Simulation summary

We ran rSCAN on K2SeSO8 (P1) (remark: doubtful: it includes the strain energy of another functional's geometry) and found that its formation energy is -1.28 eV per atom.

When CaAg2GeS4 (I222) is calculated with GW (G0W0 from HSE06), the calculated band gap is 1.65 eV.

We ran SevenNet-l3i5 (machine-learned potential) on In4AlN2P3 (R3m) (remark: without LO-TO splitting) and found that its highest zone-center phonon frequency is 633 cm⁻¹.

We ran PET-OMAD-S (machine-learned potential) on ordered Ga0.25Al0.75N (Cm) (under biaxial strain of -0.5% in the (001) plane) and found that its volume is 10.6 Å³ per atom.

When L12 VPd3 (ε_[111] = +0.75%, uniaxial) is calculated with HISS (remark: not the ground state; doubtful), the energy relative to the unstrained cell is 0.542 meV/atom and the uniaxial stress, positive in tension is 1.492 GPa.

Experiment gives unstrained RhSn2 (I4/mcm) a volume of 19.25 Å³/atom (diffraction). When RhSn2 (Fm-3m) (under biaxial strain of +1% in the (001) plane) is calculated with N12, the volume is 21.2 Å³ per atom.

As measured, unstrained ZnCO3 (R-3c) has a volume of 9.39 Å³/atom (diffraction). We ran PET-MAD-S 1.6 (machine-learned potential) on smithsonite (ZnCO3) (under biaxial strain of -3% in the (11-20) plane) and found that its volume is 9.0 Å³ per atom.

We ran PBEsol on ordered Sn0.5Ge0.5O2 (Cmmm) and found that its bulk modulus is 210 GPa.

When InGaAl3Sb5 (R3m) is calculated with PET-MAD-S 1.6 (machine-learned potential), the lowest optical phonon at the zone centre (negative if imaginary) is 30.83 cm⁻¹.

When Mg2RuIn (P63/mmc) is calculated with PBEsol (remark: without LO-TO splitting), the highest zone-center phonon frequency is 311 cm⁻¹.

When NbMo5 (Cmmm) is calculated with PBEsol, the lowest optical phonon at the zone centre (negative if imaginary) is 147.9 cm⁻¹.

When In2AlP2As (Cm) is calculated with r²SCAN, the mean electron effective mass is 0.10 electron masses.

We ran BEEF-vdW on InAlS3 (Cmc21) and found that its formation energy is -0.89 eV per atom.

We ran PBEsol on Cs3SbS3 (R3m) and found that its lowest optical phonon at the zone centre (negative if imaginary) is 38.55 cm⁻¹, its mean electronic relative permittivity is 4.214, its long-wavelength refractive index (mean over directions) is 2.053 and its birefringence (extraordinary less ordinary index) is -0.115.

We ran PBEsol on LiMg2AlSe4 (I-4) and found that its shear modulus (Hill average) is 16.28 GPa, its Young's modulus (Hill average) is 43.47 GPa, its elastic constant C11 is 57.35 GPa, its elastic constant C12 is 38.56 GPa and its elastic constant C13 is 36.77 GPa.

We ran r²SCAN on Ba2CaSrTaNbO9 (P3m1) and found that its highest zone-centre vibration of the computed cell is 852.2 cm⁻¹.